Computed values

FrCs4HBr4 (I4/m), [100] axis strained uniaxially by +3% / PET-MAD-S 1.6 (machine-learned potential) / E_strain: 2.183 meV per atom / σ_uniaxial (tensile > 0): 0.453 GPa
CuBiOTe (P4/nmm), +1.5% strain along [100], no Poisson relaxation / vdW-DF-cx / density of electronic states g(E) within roughly 0.2 eV on either side of the Fermi level: 0.118 states/eV per atom
ferroelectric LiNbO3 (R3c) / LDA / computed direct band gap: 3.600 eV; vs observed: smallest direct gap 4.12 eV (optical absorption)
VPt (Pm-3m), constrained to the VRu lattice / OFR2 / maximum site-projected spin moment: 1.585 μB
SrCuBiF (P4/nmm) / MS-PBEl / atomic volume: 22.1 Å3/atom
YMoN3 (Ama2) / HSE / computed direct band gap: 2.341 eV
CaSr3S4 (P4/mmm) / LDA (remark: doubtful) / effective mass of electrons: 0.39 m_e
Si5Sn (P3m1) / LDA (remark: without LO-TO splitting) / highest-frequency Γ mode without LO–TO splitting: 494 cm⁻¹
K2LiAs (R3m) / LDA / effective mass of electrons: 0.14 m_e
LaNiRuSi2 (I-4m2), constrained to the LaNiRuGe2 lattice / r2SCAN+rVV10 / computed bandgap: 0.00 eV
K2LuAlO4 (P2/m) / r²SCAN / ⟨d⟩ from the Al site to its 6 NNs: 2.033 Å
Mg2LaTaSe6 (R-3) / PET-OMat-S (machine-learned potential) / bulk modulus B0: 50 GPa